DFT results

- SnGeSeTe in R3m, substitutional antimony impurity at the tellurium site, 1 out of 7: PBEsol lattice constant a 4.162 Å, lattice constant c 21.07 Å, mean distance from the doped site to its 3 nearest neighbours 2.779 Å, change in volume per atom -1.494 %
- GeSiCSn in P-4m2: PBE lattice constant a 3.697 Å, lattice constant c 10.95 Å
- GaAlO₃ in R32, substitutional silicon impurity at the aluminum site, 1 out of 8: PBE lattice constant a 4.968 Å, lattice constant c 13.37 Å, mean distance from the doped site to its 6 nearest neighbours 1.849 Å, change in volume per atom 1.147 %
- In₄P₂AsSb in Cm: PBEsol lattice constant a 14.31 Å, lattice constant b 4.306 Å, lattice constant c 7.457 Å, density 5.270 g/cm³, mean distance to the nearest neighbour 2.592 Å, β of the conventional cell 100.0 °
- HfZrS3Se in P3m1: PBE+D3(BJ) lattice constant a 3.644 Å, lattice constant c 23.28 Å
- kieserite-type MgH₂SeO₅ in C2/c, substitutional tellurium impurity at the selenium site, 1 out of 4: PBE lattice constant a 7.053 Å, lattice constant b 8.395 Å, lattice constant c 7.787 Å, mean distance from the doped site to its 4 nearest neighbours 1.838 Å, change in volume per atom 2.552 %
- La₂FeAlO₆ in R3̄, substitutional nickel impurity at the iron site, 1 out of 4: PBEsol lattice constant a 5.388 Å, lattice constant c 13.02 Å, mean distance from the doped site to its 6 nearest neighbours 2.001 Å, change in volume per atom 1.080 %
- Sn2SSeTe2 in P3m1: PBE+D3(BJ) lattice constant a 3.913 Å, lattice constant c 12.35 Å
- Zr₃VC₂N₂ in C2/m: PBE lattice constant a 5.566 Å, lattice constant b 3.212 Å, lattice constant c 10.53 Å, density 6.747 g/cm³, mean distance to the nearest neighbour 2.235 Å, mean distance from Zr to its 6 nearest neighbours 2.295 Å
- AuPS₄ in I4̄: r²SCAN lattice constant a 6.544 Å, lattice constant c 6.455 Å
- EuO in Fm3̄m: PBEsol lattice constant a 4.965 Å, density 9.115 g/cm³, mean distance to the nearest neighbour 2.483 Å, shortest distance between two atoms 2.483 Å [lab value: a = 5.14 Å (NaCl type, 298 K), density 8.25 g/cm³ (halite, calculated from molar volume)]
- cubic perovskite KZnF₃ in Pm3̄m, substitutional copper impurity at the zinc site, 1 out of 8: PBE lattice constant a 4.124 Å, mean distance from the doped site to its 6 nearest neighbours 2.065 Å, change in volume per atom -0.265 %
- Mn₃Se₂Te in P3̄m1, substitutional chlorine impurity at the tellurium site, 1 out of 6: PBEsol lattice constant a 3.795 Å, lattice constant c 9.321 Å, mean distance from the doped site to its 6 nearest neighbours 2.976 Å, change in volume per atom -2.156 %
- Cd₄S₃Se in P3m1: PBEsol lattice constant a 4.174 Å, lattice constant c 13.62 Å
- GaAlP₂ in R3m: PBE lattice constant a 3.894 Å, lattice constant c 19.07 Å
- RbCl in Cmmm, substitutional selenium impurity at the chlorine site, biaxial ε_∥ = -1.2% on (110), doping level 1/16: PBEsol lattice constant a 5.432 Å, lattice constant b 5.622 Å, lattice constant c 3.841 Å, mean distance from the doped site to its 8 nearest neighbours 3.424 Å, change in volume per atom 1.427 %
- W₂GeSi₃ in Cm, substitutional gallium impurity at the germanium site, 25% Ga-doped: r²SCAN lattice constant a 8.556 Å, lattice constant b 3.236 Å, lattice constant c 6.472 Å, mean distance from the doped site to its 10 nearest neighbours 2.656 Å, change in volume per atom -0.012 %
- As2Se3 in P21/c: PBE+D3(BJ) lattice constant a 4.072 Å, lattice constant b 9.705 Å, lattice constant c 12.82 Å, density 5.330 g/cm³, mean distance to the nearest neighbour 2.441 Å, β of the conventional cell 108.0 ° [lab value: a = 4.284 Å (X-ray diffraction, on the paper's own axes), density 4.85 g/cm³ (monoclinic, single crystal, 293 K)]
- β-Si₃N₄, substitutional bismuth impurity at the silicon site, 1 out of 12: PBE lattice constant a 7.811 Å, lattice constant c 2.993 Å, mean distance from the doped site to its 4 nearest neighbours 2.128 Å, change in volume per atom 6.188 %
- PdPtSTe in R3m, substitutional phosphorus impurity at the sulfur site, 1 out of 7: r2SCAN+D3(BJ) lattice constant a 3.802 Å, lattice constant c 19.06 Å, mean distance from the doped site to its 3 nearest neighbours 2.320 Å, change in volume per atom 0.525 %
- W₃MoO₁₂ in P4, substitutional vanadium impurity at the tungsten site (site 1 of 3), 1 out of 6: PBEsol lattice constant a 5.263 Å, lattice constant c 7.949 Å, mean distance from the doped site to its 5 nearest neighbours 1.826 Å, change in volume per atom 1.863 %
- BaNiS₂ in P4/nmm, substitutional aluminum impurity at the nickel site, 25% Al-doped: PBEsol lattice constant a 4.403 Å, lattice constant c 8.810 Å, mean distance from the doped site to its 5 nearest neighbours 2.348 Å, change in volume per atom 3.523 %
- hexagonal GeSb₄Te₇ in P3̄m1, substitutional iodine impurity at the tellurium site (site 1 of 4), 1 out of 28: rVV10 lattice constant a 4.400 Å, lattice constant c 23.88 Å, mean distance from the doped site to its 3 nearest neighbours 3.247 Å, change in volume per atom 0.734 %
- CdSnPSb in R3m: PBEsol lattice constant a 4.351 Å, lattice constant c 21.44 Å
- TaSiC₂ in P6₃mc, substitutional nitrogen impurity at the carbon site (next to 4 Si), 12.5% N-doped: PBE lattice constant a 3.217 Å, lattice constant c 21.97 Å, mean distance from the doped site to its 4 nearest neighbours 1.976 Å, change in volume per atom -0.890 %
- HfSnO₄ in Cmmm, substitutional yttrium impurity at the hafnium site, 1 out of 4: PBE lattice constant a 6.885 Å, lattice constant b 6.986 Å, lattice constant c 3.260 Å, mean distance from the doped site to its 6 nearest neighbours 2.235 Å, change in volume per atom 3.019 %
- Sb₂STe₂, substitutional zinc impurity at the antimony site (5-fold site) in a sheet, 1 out of 12: PBE lattice constant a 4.127 Å, lattice constant b 15.22 Å, height between the outermost atoms 7.193 Å, mean distance from the doped site to its 5 nearest neighbours 3.182 Å, change in area per atom 0.500 %
- Sn₂PtSSe₅ in Cm, substitutional arsenic impurity at the selenium site (site 2 of 3), 20% As-doped: PBE+D3(BJ) lattice constant a 6.654 Å, lattice constant b 11.58 Å, lattice constant c 5.234 Å, mean distance from the doped site to its 3 nearest neighbours 2.658 Å, change in volume per atom -5.877 %
- Ga₅AlP₃As₃ in P1, substitutional silicon impurity at the arsenic site (next to 4 Ga), 1 out of 9: PBEsol lattice constant a 3.925 Å, lattice constant b 7.858 Å, lattice constant c 8.774 Å, mean distance from the doped site to its 4 nearest neighbours 2.368 Å, change in volume per atom -0.212 %
- SiGe in C2/m, substitutional antimony impurity at the germanium site (site 3 of 3), 16.7% Sb-doped: r²SCAN lattice constant a 17.30 Å, lattice constant b 3.965 Å, lattice constant c 7.977 Å, mean distance from the doped site to its 4 nearest neighbours 2.606 Å, change in volume per atom 4.176 %
- Sc₂InAlO₆ in R3, substitutional cadmium impurity at the aluminum site, 1 out of 4: r²SCAN lattice constant a 5.286 Å, lattice constant c 14.19 Å, mean distance from the doped site to its 6 nearest neighbours 2.220 Å, change in volume per atom 3.288 %
- Si₆Ge₅Sn in P3m1, substitutional phosphorus impurity at the silicon site (site 4 of 6), 1 out of 18: PBEsol lattice constant a 3.977 Å, lattice constant c 19.42 Å, mean distance from the doped site to its 4 nearest neighbours 2.477 Å, change in volume per atom -0.178 %